Calculated properties

| Compound | Space group | System | Theory | Remark | Result | experiment |
|---|---|---|---|---|---|---|
| Sn₆Ge₃Si₅ | P1 | Al-for-Sn substitution (site 5 of 6), 1 of 12 replaced | r2SCAN meta-GGA | - | energy of substitution 0.0 eV | - |
| BeFeNiSi | F4̄3m | - | GGA-PBEsol | - | cell parameter a 5.348 Å | - |
| Cd₂MgHgS₂Te₂ | Cm | - | r2SCAN meta-GGA | - | ρ 5.387 g/cm3; ⟨dNN⟩ 2.629 Å; cell parameter a 7.577 Å; unit-cell parameter b 13.12 Å; c-axis length 14.30 Å; β (conventional cell) 90.17 degrees | - |
| K₂SiO₃ | Cmcm | - | r2SCAN meta-GGA | - | E_form -2.5 eV atom⁻¹ | K2SiO3 (phase not stated): formation enthalpy -1545.1 kJ/mol (298 K) |
| ordered Ga₀.₅Al₀.₅N | P3m1 | (112̄0) face, d_slab = 9.4 Å | vdW-DF | doubtful: it includes the strain energy of another functional's geometry | E_surf 2.1 J/m^2 | - |
| Nb₂WVO₈ | Cmm2 | - | SevenNet-l3i5 (machine-learned potential) | not the ground state; doubtful: it relaxed to a cell whose proportions differ from the given one's by over 8%; without LO-TO splitting | highest Γ-point phonon frequency 748 1/cm | - |
| PbSnTe₂ | - | (110) slab, thickness ≈ 10 Å, indexed as {100} in the underlying cubic cell | r2SCAN+rVV10 | - | ionization potential 4.1 eV | - |
| Laves phase CsBi₂ | - | Sb-for-Bi substitution, 1 of 16 replaced | r2SCAN meta-GGA | doubtful: it includes the strain energy of another functional's geometry | energy of substitution 0.1 eV | - |
| Mo₄Te₃SSe₄ | - | 2D slab | SevenNet-l3i5 (machine-learned potential) | - | alloy formation energy referenced to the corresponding MoSSe and MoTeSe sheets 18.37 meV per atom | - |
| TaMoS₄ | - | 2D slab | revPBE | - | D(E) averaged from about 0.4 eV below to about 0.4 eV above EF 0.429 states/eV per atom | - |
| Ca₂SbBr | P6̄m2 | (112̄0) face, d_slab = 10.6 Å | HSE06@PBE | - | E_vac − E_CBM 2.7 eV | - |
| SnGeS₃Se | C2/m | - | PET-OMAD-S (machine-learned potential) | - | incompressibility 44 GPa | - |
| ordered Mg₀.₅Cd₀.₅ | P3m1 | In-for-Cd substitution (site 2 of 3), 8.33% In doping, +1.5% biaxial strain in the (0001) plane | GGA-PBE | - | cell parameter a 3.273 Å; c-axis length 14.74 Å; average of the 12 shortest interatomic distances from the doping site 3.205 Å; lattice volume change on a per-atom basis 1.085 % | - |
| InS | C2/m | sheet, 2 layers | PBEsol+D3 | - | cleavage energy 0.7 J/m^2 | - |
| MgZnAl₄O₈ | F4̄3m | - | r2SCAN+D3(BJ)-ATM | - | volume per atom 9 Å³/atom | - |
| Al₅GaSe₄S₂ | - | 2D slab | PBE0@PBE | doubtful | ionization potential 6.9 eV | - |
| ordered Ta₀.₅Nb₀.₅P | Pc | (010) face, d_slab = 4.7 Å | GGA-PBE | doubtful: it includes the strain energy of another functional's geometry | E_surf 2.0 J/m^2 | - |
| BiTe | P-3m1 | S substituting for Te (site 3 of 3), 1 in 18 | rVV10 | - | cell parameter a 4.508 Å; c-axis length 24.35 Å; average of the 3 shortest interatomic distances from the doping site 2.846 Å; lattice volume change on a per-atom basis -1.097 % | - |
| Zr2CoNi3Si4 | C222 | - | r2SCAN meta-GGA | - | E_form -0.8 eV atom⁻¹ | - |
| cubic ZnS | - | (110) face, d_slab = 3.9 Å | HSE06@PBE | - | ionization potential 7.0 eV | ionisation energy 7.5 eV ((110) face, photoemission) |
| Al3Ga2P3As2 | Cm | - | r2SCAN meta-GGA | - | harmonic average of the effective mass of holes over crystal directions 0.268 m_e | - |
| ordered Ga₀.₇₅Al₀.₂₅P | Pmm2 | Sn-for-Ga substitution (site 2 of 2), 1 of 12 replaced | GGA-PBE | - | computed largest energy gap near the Fermi level 1.604 eV; computed highest occupied to lowest unoccupied eigenvalue gap 0.000 eV | - |
| VGe₃ | Pm3̄n | neutral vanadium-on-Ge antisite defect, vanadium-rich, 32 atoms/cell | GGA-PBE | doubtful | ΔEf -0.4 eV | - |
| Ga₄AlP₂As₃ | R3m | (112̄0) face, d_slab = 7.9 Å | r2SCAN meta-GGA | doubtful: it includes the strain energy of another functional's geometry | E_surf 0.8 J/m^2 | - |